First-principles data

compound & symmetry & case & functional & remark & result & expt. \\
\hline
cesium platinum silicide (CsPt$_2$Si$_2$) & #139 & (001)-oriented surface, another cut & DFT-PBE & - & γ$_{surf}$ 0.46 J/m² & - \\
single Si dopant in HfO$_2$ at a relative chemical potential Δμ(O) of −2 eV & - & - & our DFT code (r²SCAN, Freysoldt) & - & relaxation energy for the first trapped electron 2.04 eV; optical trap depth of the first electron 2.46 eV; effective correlation energy U 0.328 eV; binding energy (BE) 0.000 eV & - \\
MgLi$_2$GeO$_4$ & #62 & - & r²SCAN+U, scaled to measurement & - & r2SCAN+U-derived photon energy of Mn(II) emission 2.46 eV & - \\
YTcSi & P4/nmm & no spin & DFT-r2SCAN & - & calculated energy band gap 0.00 eV & - \\
B2 BePd(001) & - & - & DFT-PBE & - & γ$_{surf}$ 1.76 J/m² & - \\
HfGeO$_4$ & #141 & - & DFT-HSE06 & - & calculated energy band gap 6.19 eV & - \\
potassium gold hydride (KAuH$_2$) & #166 & - & DFT-r2SCAN & - & mass density 4.59 g/cm3; cohesive energy (E$_{coh}$) 2.51 eV atom⁻¹ & - \\
ordered Sr$_{0.5}$Ca$_{0.5}$Ni$_2$ & #166 & - & DFT-r2SCAN & - & atomic volume 15.8 A^3/atom & - \\
Heusler Cu2ZrAl & Fm-3m & - & DFT-PBE & - & atomic volume 15.3 A^3/atom & - \\
MnBrCl & P3m1 & - & r²SCAN+rVV10 & - & E$_{exf}$ (no vdW term) 2.0 meV/Å² & - \\
W-Pd-Pt compound WPd$_2$Pt$_2$ & #166 & (0001)-oriented surface & learned potential, on a structure that it relaxed and DFT didn't & - & E$_{ads}$(O) (MLIP relaxation and energy) 1.33 eV; OOH adsorption energy from relaxation with a machine-learned potential 3.99 eV; ΔE$_{ads}$(O) − ΔE$_{ads}$(OOH) (MLIP energies, MLIP-relaxed geometry) -2.66 eV & - \\
NV⁻ in 3C-SiC at (+2, +2, +2)% strain, 0.53% ¹³C and 3.8% ²⁹Si & - & - & r²SCAN hyperfine tensors & - & nuclear-spin quantum memories per color center 0.643 & - \\
Pd2ZrAl & P63/mmc & - & DFT-r2SCAN & - & magnetic moment per atom 0.00 μ_B/atom & - \\
AlN: AlN with 2 B and 1 Si added, and 2 Al removed, in charge state +2, structure 438c02 & - & - & our DFT code (PBEsol) & - & energy relative to the initial configuration -2.49 eV & - \\
lithium lead chloride (Li$_5$Pb$_2$Cl$_{13}$) & #2 & - & DFT-HSE06 & - & calculated smallest direct gap 2.41 eV & - \\
C15b Ni$_4$MgLa(100) & - & no spin & DFT-PBE & - & work function φ 3.78 eV & - \\
mercury vanadium oxide (HgVO$_3$) & #2 & - & r²SCAN+rVV10 & - & magnetic moment per atom 0.00 μ_B/atom & - \\
zirconium palladium phosphide (ZrPdP) & #62 & - & DFT-r2SCAN & - & magnetic moment per atom 0.00 μ_B/atom & - \\
KSn2H & P3m1 & - & r²SCAN+rVV10 & - & heat of formation -0.21 eV atom⁻¹ & - \\
Tm$_2$SiI$_2$ & #166 & - & the free ion's multiplets & - & μ$_{eff}$ (free f ion, 300 K) 7.6 μ_B & - \\
yttrium iridium boride (YIr$_3$B$_2$) & #191 & - & DFT-r2SCAN & - & atomic volume 13.4 A^3/atom & YIr3B2 (C2/m): volume = 13.18 Å³/atom (diffraction) \\
Zn-doped GaAs (10^16.8 cm⁻³) grown at 760 °C with an anion share of 0.5 & - & - & HSE (33% exact exchange) defect energies in mass action & an upper limit & log₁₀(compensating charge density/cm⁻³) 12 & - \\
Ta-doped WS$_2$ (10^20.6 cm⁻³) grown at 950 °C with an anion share of 0.8 & - & - & our DFT code (r²SCAN) & in holes, at the solubility limit & log10 of the doping limit in cm⁻³ 20.72 & - \\
CuBr, doped with 10^15 cm⁻³ Li, grown at 300 °C with anion share 1 & - & - & VASP (PBEsol with hybrid band edges) & - & log10 hole carrier concentration (cm-3) 16.04; log₁₀(compensating charge density/cm⁻³) 19.84; chemical potential excess over saturation -0.801 eV & - \\